First-principles data

At the optB86b-vdW level, rocksalt niobium carbide (remark: the same as its TO mode, since it is a metal in this method) shows a zone-center LO phonon frequency of 530 cm-1.
At the LDA level, bismuthinite (bismuth sulfide) [Pnma] (remark: of the electrons alone, at long wavelengths) shows a refractive index n of 4.06 and an optical anisotropy Δn of 0.394.
When Ca5(BO3)3F (Cm) is measured, the volume is 12.59 Å³/atom (diffraction). According to optB88-vdW, Ca₅(BO₃)₃F [Cm] has a cell volume per atom of 12.6 A^3/atom.
At the r²SCAN level, anatase (titanium dioxide) (remark: the highest polar mode's) shows an ω_TO(Γ) of 424 cm-1.
In experiments on Zr5Si3 (P63/mcm), the formation enthalpy is -0.748 eV/atom (298 K). According to PBEsol, Mn5Si3-type Zr₅Si₃ [P6₃/mcm] has a heat of formation of -0.89 eV atom⁻¹.
According to HSE06, PbTaSe₂ [P6̄m2] has a heat of formation of -0.77 eV atom⁻¹.
Measurements on MnSi (P213) find a formation enthalpy of -58.8 kJ/mol (298 K). According to rev-vdW-DF2, FeSi-type manganese monosilicide has a heat of formation of -0.46 eV atom⁻¹.
According to AM05, beta-potassium hexafluoroaluminate has a cell volume per atom of 15.7 A^3/atom.
According to revPBE, Ba₂BiInSe₅ [Cmc2₁] has a heat of formation of -1.19 eV atom⁻¹.
According to PBE0, LuCoC2 [Amm2] has a cell volume per atom of 11.3 A^3/atom.
At the vdW-DF2 level, beta-potassium borohydride shows a calculated E_g (direct) of 6.15 eV.
In experiments on ZnSe (F-43m), the formation enthalpy is -39.1 kcal/mol (stilleite, 298 K). At the HSE06 level, sphalerite zinc selenide shows a heat of formation of -0.87 eV atom⁻¹.